Computed values

brookite titanium dioxide, -1.2% biaxial strain in the (001) plane
functional: LDA
volume per atom: 10 Å^3/atom
expt.: unstrained TiO2 (Pbca): volume 10.72 Å³/atom (diffraction)

Eu₃PBi (P6̄m2)
functional: r²SCAN
volume per atom: 40 Å^3/atom

SnHfS₄ (P3m1), on the lattice of SnPtS4
functional: optB88-vdW
theoretical band gap Eg: 0.6 eV

Al₂Ga₂P₃As (Pm), +0.8% uniaxial strain along [100]
functional: PBE
reciprocal of the direction-averaged inverse hole effective mass: 0.284 mₑ
E_strain: 0.659 meV/atom
uniaxial normal stress (compression negative): 1.204 GPa

In₃As₂Sb (I4̄m2)
functional: PBE+D4
remark: doubtful
G_VRH: 21.78 GPa
Young's modulus E in the Hill approximation: 56.96 GPa
single-crystal elastic constant C11: 83.08 GPa
single-crystal elastic constant C12: 26.08 GPa
single-crystal elastic constant C13: 39.44 GPa
single-crystal elastic constant C33: 68.44 GPa

Ag₄Cl₃Br (P4/mmm)
functional: LDA
remark: doubtful: it includes the strain energy of another functional's geometry
E_form: -0.3 eV/atom

Zn6B2C3O3 (Pmm2)
functional: LDA
near-Fermi-level density of states (DOS, window half-width ≈ 0.4 eV): 0.173 states/eV per atom

Ge₂BiSb₃Te₈ (Pm), -1% biaxial strain in the (001) plane
functional: rev-vdW-DF2
volume per atom: 31 Å^3/atom

CePdGa₆ (P4/mmm)
functional: PBE
net spin moment: 0.1 Bohr magnetons per atom
expt.: saturation moment per atom 0.1375 μB (layered tetragonal, single crystal, in a saturating field, 2 K, SQUID magnetization)

W2MoGe3Si3 (I4mm), +1% biaxial strain in the (001) plane
functional: r²SCAN
E_strain: 3.971 meV/atom
mean biaxial stress (tension positive): 4.552 GPa

In2GaSe3 (Immm)
functional: PET-MAD-S 1.6 (machine-learned potential)
volume per atom: 24 Å^3/atom

GeSi₂O₆ (C2), +1% uniaxial strain along [100]
functional: LDA
remark: doubtful: it includes the strain energy of another functional's geometry
E_strain: 1.881 meV/atom

L12 Pt₃In (Pm3̄m)
functional: PBEsol
volume per atom: 16 Å^3/atom
expt.: volume 15.86 Å³/atom (diffraction)

B2 LuAu, +3% biaxial strain in the (001) plane, other dimensions held
functional: LAK
near-Fermi-level density of states (DOS, window half-width ≈ 0.2 eV): 0.490 states/eV per atom
average electron speed at the Fermi level: 7.593 10⁵ m/s
mean biaxial stress (tension positive): 4.271 GPa

FeIrNi₂ (P3̄m1)
functional: PBE
Drude plasma energy ħω_p along the c axis: 3.453 eV
orientationally averaged ρλ figure of merit: 7.615 10⁻¹⁶ Ω m²
basal-plane ρλ: 6.071 10⁻¹⁶ Ω m²
bulk resistivity × MFP, c direction: 15.50 10⁻¹⁶ Ω m²

CsCl-type ScAg
functional: PBEsol
remark: doubtful
average electron speed at the Fermi level: 4.466 10⁵ m/s